Computed values

Task: estimate the HSE12 result for a neutral Hg-on-Zn antisite (site 2 of 2) in MgHg3Zn2S6 [Cm] (36-atom cell).
Answer: theoretical maximum gap around the Fermi energy 2.104 eV and theoretical HOMO-LUMO gap 2.104 eV

Q: What does HSE06 hybrid DFT give for sulfur incorporated on the selenium sublattice (S(Se)) (site 7 of 7) in Zn₄Mg₃Se₇ [R3m, rhombohedral] (1-in-21 replacement)?
A: The theoretical maximum gap around the Fermi energy is 2.559 eV and the theoretical HOMO-LUMO gap is 2.559 eV.

Q: What does HSE06+D3(BJ) give for Ga₃InSe₄ [Pmm2, orthorhombic]?
A: The theoretical maximum gap around the Fermi energy is 1.177 eV and the theoretical HOMO-LUMO gap is 1.177 eV.

Q: What does HSE06 hybrid DFT give for lithium incorporated on the bismuth sublattice (Li(Bi)) in monoclinic TaBiBa₂O₆ (1-in-4 replacement)?
A: The theoretical maximum gap around the Fermi energy is 1.705 eV and the theoretical HOMO-LUMO gap is 1.307 eV.
In experiments on TaBiBa2O6 (R-3), the band gap is 3.2 eV (film, 40 nm, optical absorption).